Computed values

crystal; symmetry; system; functional; result; observed
CuZnO2 (11-20); No. 156; slab thickness = 9.6 Å; DFT (PBEsol); density of states within about 0.2 eV of the Fermi energy 0.714 states/eV per atom; -
half-Heusler TiNiSi (110); -; slab thickness = 9.8 Å; DFT (PBEsol); ionization potential (IP) 4.2 eV; -
SrCdAlSi2; P3m1; -; DFT (PBE); E_form -0.1 eV/atom; -
PtSSe; -; Cl_S in a sheet, 1/12 substitution; DFT (PBEsol); "unit-cell parameter a 3.618 angstrom; thickness excluding van der Waals radii 2.763 angstrom; average distance from the impurity site to the 3 nearest atoms 2.553 angstrom; relative change in area per atom 0.215 %"; -
Hf4C3N (11-20); No. 166; slab thickness = 8.1 Å; DFT (PBE); WF 3.5 eV; -
AgTe3; Im-3m; -; PET-OMAD-S (machine-learned potential); E_form 0.0 eV/atom; -
orthorhombic tungsten ditelluride; -; free-standing 2D crystal, 1-layer; DFT (r2SCAN); WF 4.4 eV; WTe2 (Pmn21): work function 4.9 eV ((001) face, laser ARPES)
AlBN2; -; free-standing 2D crystal; hybrid DFT (HSE06); ionization potential (IP) 6.1 eV; -